First-principles data

| Formula | Space group | System | experiment | Method | Remark | Ionization energy [eV] |
|---|---|---|---|---|---|---|
| chalcopyrite CuInSe2 | I-42d | (110) surface, 6.2 Å film | CuInSe2 (I-42d): ionisation energy 5.65 eV (single crystal, (011) face, photoelectron spectroscopy) | DFT-PBE | - | 5.16 |
| BiSbSTe2 | R3m | sheet, 2 layers | - | PBE+D3(BJ) | doubtful | 4.83 |
| CdMnTe2 | R3m | (11-20) surface, 6.9 Å film | - | vdW-DF2 | not the ground state | 4.72 |
| SnSiO4 | Cmmm | (010) surface, 6.4 Å film | - | DFT-PBE | - | 7.47 |
| ordered AlTe0.5Se0.25S0.25 | - | two-dimensional (2D) nanosheet | - | DFT (r2SCAN) | - | 5.83 |
| KCaCO3F | P-6m2, No. 187 | (11-20) face, 7.7 Å thick | - | DFT (LDA) | - | 6.01 |
| ScAlN2 | I41/amd | (001) surface, 8.4 Å film | - | RPBE | - | 3.62 |
| Ge4H | - | sheet | - | DFT-PBEsol | - | 4.40 |